compound, symmetry, case, method, remark, result, measured
Hg2Ir2O7(211), Fd-3m, -, r2SCAN+rVV10, -, work function 6.0 eV, -
hexagonal YGaO3, P63cm, -, HSEsol, -, volume 12 Å³ per atom, -
Tl2HgSiTe4, I-42m, -, DFT-r2SCAN, -, bulk modulus 24 GPa, -
PtTe7Se32(010), P1, -, r2SCAN+rVV10, may be polar, surface energy 0.2 J/m², -
Nb4V2Si5, Ibam, -, DFT-r2SCAN, -, formation energy -0.7 eV per atom, -
NiWO4, P2/c, -, DFT-HSE06, -, largest atomic moment 1.72 μB; magnetisation 0.00 T; lead of parallel spins over the best other order -8 meV per magnetic atom, "ordered moment = 2.25 μB (single crystal, for Ni, single-crystal neutron diffraction)"
Ni3In, P63/mmc, -, DFT-PBEsol, the magnetic order is undecided, net magnetic moment 0.1 μB per atom, -
LiLa2FeO6, R-3, (0001) surface, r2SCAN+U, -, adsorption energy of H2O on a metal or metalloid ion -0.96 eV; adsorption energy of NH3 on a metal or metalloid ion -0.76 eV; adsorption energy of H2O on a metal or metalloid ion less that of NH3 -0.19 eV, -
LaMn2B6, Immm, without spin polarization, DFT-r2SCAN, -, density 6.22 g/cm³; cohesive energy 5.71 eV/atom; states at Fermi level 0.659 per eV per atom, -
V20GaSi4C7(111), Cmm2, -, DFT-r2SCAN, -, surface energy 2.9 J/m², -
ZrAsS(110), P4/nmm, -, r2SCAN+rVV10, -, work function 4.0 eV, -
Ca2Zn5Ge3, Ibam, -, r2SCAN+rVV10, -, shear modulus 46 GPa; Young's modulus 114 GPa, -
Y2Zr2O7, Fd-3m, -, DFT-HSE06, -, theoretical least direct gap 4.47 eV; theoretical band gap with spin-orbit coupling 4.42 eV, -
Hg3InI4(101), Cmcm, -, r2SCAN+rVV10, -, surface energy 0.2 J/m², -
Co3PdN(100), Pm-3m, -, DFT-r2SCAN, -, adsorption energy of H by r2SCAN -1.11 eV; adsorption energy of S by r2SCAN -3.02 eV; adsorption energy of H less that of S by r2SCAN 1.91 eV, -
beta-BiTaO4, -, "neutral Va_O, O-rich regime", DFT-r2SCAN, -, formation energy 4.2 eV, -
Ca2CdAs2, Cmc21, -, r2SCAN+rVV10, -, shear modulus 30 GPa; Young's modulus 75 GPa, -
ScSbSe3, R3m, -, vdW-DF3-opt2, -, volume 25 Å³ per atom, -
BaSi2O2N2, Pbcn, -, "an estimate of Ce³⁺'s light (PBEsol ΔSCF and a learned potential's force constants, scaled to measurement)", -, estimated energy of Ce³⁺'s 5d-4f emission 3.23 eV, -
Mo7SeF48(211), Im-3m, -, r2SCAN+rVV10, -, surface energy 1.1 J/m², -
LaAg2Bi2, Cmcm, compare: mixture, DFT-PBEsol, -, band gap in PBEsol 0.00 eV, -
Y7Zr8TiN16, P-1, -, DFT-r2SCAN, -, shear modulus 155 GPa; Young's modulus 374 GPa, -
ZrI4, P2/c, -, "the study of doping limits (r2SCAN+rVV10, against HSE06's band edges)", -, n-type doping limit below the conduction-band bottom -0.718 eV; p-type doping limit above the valence-band top -0.11 eV, -
Mg2Pd5Te, Pbam, -, DFT-r2SCAN, -, surface energy of the lowest termination of the easiest face 0.38 J/m²; work function of the lowest termination of the easiest face 4.57 eV, -